Calculated properties

We ran evGW0@r2SCAN on Mg$_3$Ga$_2$O$_6$ (R3m) and found that its calculated band gap is 4.78 eV.

We ran DD-r2SCANH on Mg2TiGeO6 (C2/m) (on the lattice of Mg2SiGeO6) and found that its calculated band gap is 4.47 eV.

When BaCaAuAg (F$\bar{4}$3m) is calculated with MS0, the calculated band gap is 0.00 eV.

When alpha-tellurium dioxide (+2.4% uniaxial strain along [100]) is calculated with AM05, the calculated band gap is 2.87 eV. In experiments on unstrained TeO2 (α, P41212), the optical gap is 3.75 eV.

We ran RS-DDH on ScCuS$_2$ (P$\bar{4}$2$_1$m) and found that its calculated band gap is 1.64 eV. Measurements on ScCuS2 (P3m1) find a band gap of 2.05 eV (powder, diffuse reflection spectroscopy).

We ran PBE0 on InAl$_3$Sb$_4$ (P3m1) and found that its calculated band gap is 1.86 eV.

When SnZn$_3$SSe$_3$ (Pmm2) is calculated with SCAN0, the calculated band gap is 1.77 eV.

We ran DD-r2SCANH on LaO$_2$ (C2/m) and found that its calculated band gap is 6.24 eV.

When Pb$_2$CaBiBr$_2$Cl (P4/mmm) is calculated with DFT-HSE06, the calculated band gap is 0.00 eV.

We ran DFT-r2SCAN on Mg2ZnO3 (Immm) (-0.8% uniaxial strain along [001]) and found that its calculated band gap is 3.66 eV.

When Al$_2$Sn$_2$Se$_3$S (Fmm2) (-1.5% uniaxial strain along [010]) is calculated with DFT-r2SCAN, the calculated band gap is 0.00 eV.

We ran revPBE0 on Sr$_6$SiGeO$_2$ (Imm2) (at 0.5 GPa) and found that its calculated band gap is 1.28 eV.